DFT results

r²SCAN run on Sn3PbS2Se2, two-dimensional crystal, biaxially strained in plane by +1.5% (remark: doubtful) finished: ionisation energy = 4.76 eV
PBE run on zirconium dioxide (ZrO2) (P4_2/nmc) finished: volume = 11.5 Å³/atom; vs measured: volume 11.16 Å³/atom (diffraction)
LAK run on TiTaNb2N4 (P3m1) (remark: doubtful: it includes the strain energy of another functional's geometry) finished: E_form = -1.32 eV per atom
PBE+D3(BJ) run on InGa3Se3S (P3m1) finished: electron effective mass m* = 0.12 m0